Computed values

crystal  symmetry  case  experiment  theory  remark  reciprocal of the direction-averaged inverse hole effective mass [mₑ]
AgAuO  Cmme  -  -  PBEsol  -  0.267
CdAlGaS$_4$  #3  periodic 2/2 multilayer  -  PBE  doubtful  1.411
Zn$_6$SSe$_5$  #8  -  -  LDA  -  0.296
NaAgCl2  P4/nmm  4 + 4 superlattice  -  PBEsol  -  0.763
MgSn$_2$Br$_6$  #162  -  -  PBEsol+D3(BJ)  -  0.460
FeSeS  #31  -  -  PBE  -  0.775
tungsten(IV) sulfide  #194  -  WS2 (single layer, P63/mmc): hole mass = 0.4 m_e (monolayer, film, 110 K, ARPES)  LDA  -  0.637
Zn4TeSSe2  P3m1  superlattice with a 2 + 2 repeat  -  PBE+D3  -  0.266